Calculated properties

crystal; symmetry; system; theory; atomic volume [Å^3/atom]; observed
YCo2P2; I4/mmm; -; PBEsol; 13.4; -
GaRu2V; Pm-3m, #221; -; PBEsol; 13.3; -
Na2GeN2; C2/m, #12; -; sX-LDA; 15.4; -
AlGaP2; R3m, #160; -; GFN1-xTB (tight binding); 21.9; -
GeSb2S4; I-4m2, #119; -; AM05; 22.5; -
SnBaS3; Cmcm, #63; -; r2SCAN+SOC; 24.8; -
SrMg4O5; C2/m; +4.5% biaxial strain in the (001) plane; PBEsol; 11.5; -
Sn3Cu2AuPd6; Pmmm, #47; -1.5% biaxial strain parallel to (010); BEEF-vdW; 16.6; -
Mg4Te3S; Amm2, #38; -; MACE-MPA-0 (machine-learned potential); 32.5; -
CuCaOSe; P4/nmm, #129; -; r2SCAN; 20.0; -
Al2B4As3PSb2; Cm, #8; -1.5% uniaxial deformation along [010]; PBEsol; 17.5; -
Ru3AgNi2Pt2; Amm2, #38; -; PET-OMat-S (machine-learned potential); 14.0; -
InSeBr; P3m1, #156; -; vdW-DF3-opt1; 27.8; -
InB5N4P2; P-6m2, #187; -; rVV10; 14.4; -
Nb3In; P4/mmm; -; vdW-DF2; 20.3; Nb3In (Pm-3n): volume = 18.64 Å³/atom (diffraction)
TiZrO4; I41md, #109; at 9 GPa; rigid-ion Morse (force field); 11.3; -